DFT results

With r²SCANh, we obtain for Cd3 Hg1 S2 Se2 (R3m) (+3% biaxial strain in the (10-10) plane, other dimensions held) a calculated energy gap of 0.97 eV.
Calculations on NaAuS3 (C2/c) with hybrid DFT (HSE06) yield a mass per unit volume of 3.985 g/cc, a ⟨d_NN⟩ of 2.287 Å, a unit-cell parameter a of 6.594 Å, a cell parameter along the b axis of 11.17 Å, a unit cell dimension c of 7.158 Å and a conventional unit cell angle β of 92.16 °.
Calculations on Cu1 In1 Ni1 (Imma) with hybrid DFT (HSE06) yield a calculated energy gap of 0.00 eV.
With DFT (r2SCAN), we obtain for Ge4 Hf1 Nb2 V4 Zr1 (I4mm) a density of states N(E) averaged over approximately E_F ± 0.4 eV of 0.457 states/eV per atom.
Calculations on Fe1 Pb3 Se1 Te3 (R3m) with DFT (r2SCAN) (remark: not the ground state) yield a mass per unit volume of 7.851 g/cc, a ⟨d_NN⟩ of 3.051 Å, a unit-cell parameter a of 4.378 Å, a unit cell dimension c of 43.55 Å and a mean distance between the iron site and the 6 closest atoms of 2.917 Å.
Calculations on Cd1 Se4 Zn3 (R3m) (+2.4% biaxial strain in the (11-20) plane) with r²SCAN-L yield a calculated E_g^dir of 0.879 eV. When Cd1 Se4 Zn3 (alloy, F-43m) is measured, the band gap is 2.46 eV (film, 15 K, photoluminescence).
Calculations on Hf2 O8 Ti1 Zr1 (Cmm2) (-2.4% biaxial strain in the (001) plane) with hybrid DFT (HSE06) yield a mean atomic volume of 11.7 A^3/atom.
Calculations on Na2CuAsS4 (I-42m) (on the lattice of Na2CuSbS4) with DFT (PBEsol) yield a lowest optical phonon frequency at Γ (imaginary shown as negative) of 75.08 cm-1.
Calculations on LaCuO2 (Pmma) with DFT (PBEsol) (remark: doubtful: the gap is so narrow that the bands may be inverted) yield a directional harmonic mean hole mass ⟨1/m_h*⟩⁻¹ of 1.018 mₑ.
Calculations on Si5C (P-6m2) (-1% uniaxial strain along [1-100]) with DFT (r2SCAN) yield a mean strain normal to the load axis of 0.222 %.
With DD-r²SCANH, we obtain for Mg1 Se1 (P4₂/mnm) (+3.38% shear strain between [001] and [110]) a calculated E_g^dir of 4.472 eV. Experimentally, unstrained Mg1 Se1 (zinc blende, F-43m) has a band gap of 4.05 eV (300 K).
Calculations on Ga4 Ti1 V2 (I4/mmm) with DFT (r2SCAN) (remark: doubtful) yield a phonon-limited basal-plane resistivity at 300 K of 42.65 uOhm cm, a phonon contribution to the c-axis resistivity at 300 K of 36.10 uOhm cm, an electron-phonon coupling parameter of 0.158 and an electron MFP at 300 K of 9.169 nm.